Calculated properties

1. monoclinic HNaO: PBE calculated width of the largest electronic gap close to E_F 2.848 eV, calculated E_LUMO − E_HOMO 2.848 eV
2. CdPb2S2Se (#164), V_{S}^×, supercell of 24 atoms: AM05 calculated width of the largest electronic gap close to E_F 0.435 eV, calculated E_LUMO − E_HOMO 0.084 eV
3. P4Sr3 (#1), V_{P}^× (8-fold site), supercell of 28 atoms: r2SCAN calculated width of the largest electronic gap close to E_F 0.880 eV, calculated E_LUMO − E_HOMO 0.000 eV
4. AlInPSb (#160), S_{Sb}, 1/7 substitution: r2SCAN calculated width of the largest electronic gap close to E_F 0.894 eV, calculated E_LUMO − E_HOMO 0.000 eV
5. Ga2ScN3 (P63mc): HSE06 calculated width of the largest electronic gap close to E_F 3.252 eV, calculated E_LUMO − E_HOMO 3.252 eV
6. AlGa2P3 (#156), Si_{Ga} (site 2 of 2), 12.5% Si-doped: HSE06 calculated width of the largest electronic gap close to E_F 1.885 eV, calculated E_LUMO − E_HOMO 0.000 eV
7. hexagonal La2O3 (#164), Cu_{i}^×, supercell of 30 atoms: r²SCAN0 calculated width of the largest electronic gap close to E_F 2.806 eV, calculated E_LUMO − E_HOMO 1.791 eV, largest local magnetic moment (spin contribution) 0.236 μB [measured: undoped La2O3 (P-3m1): band gap 5.5 eV (optical edge)]
8. MgO (Fm-3m), neutral Mg vacancy, 54-atom cell: PBEsol+D3(BJ) calculated width of the largest electronic gap close to E_F 4.929 eV, calculated E_LUMO − E_HOMO 0.000 eV [measured: undoped MgO (magnesia, Fm-3m): band gap 7.8 eV]
9. Cd3Mg2Te5 (#8), Mg_{i}^×, supercell of 30 atoms: r2SCAN calculated width of the largest electronic gap close to E_F 0.711 eV, calculated E_LUMO − E_HOMO 0.711 eV [measured: Cd0.6Mg0.4Te (alloy, F-43m): band gap 2.35 eV (film, 5 K)]
10. C2GeSi (#160), Ge_{C}^× (next to 1 Ge and 3 Si), supercell of 28 atoms: PBE calculated width of the largest electronic gap close to E_F 1.251 eV, calculated E_LUMO − E_HOMO 1.251 eV
11. BrH2LiO (#63): LDA calculated width of the largest electronic gap close to E_F 4.326 eV, calculated E_LUMO − E_HOMO 4.326 eV
12. C2SiZr (#156), Nb_{Zr} (site 1 of 3), 8.33% Nb-doped: PBEsol calculated width of the largest electronic gap close to E_F 0.793 eV, calculated E_LUMO − E_HOMO 0.000 eV
13. AlGaS6Sc2 (#146): HSE06 calculated width of the largest electronic gap close to E_F 2.527 eV, calculated E_LUMO − E_HOMO 2.527 eV
14. GeO4Si (#20): HSE06@PBE calculated width of the largest electronic gap close to E_F 6.143 eV, calculated E_LUMO − E_HOMO 6.143 eV
15. GeSi11 (#115): r2SCAN calculated width of the largest electronic gap close to E_F 0.750 eV, calculated E_LUMO − E_HOMO 0.750 eV
16. Ge3Si3N8 (R-3m), neutral N vacancy (next to 3 Ge and 1 Si), 28-atom cell: LAK calculated width of the largest electronic gap close to E_F 1.558 eV, calculated E_LUMO − E_HOMO 0.000 eV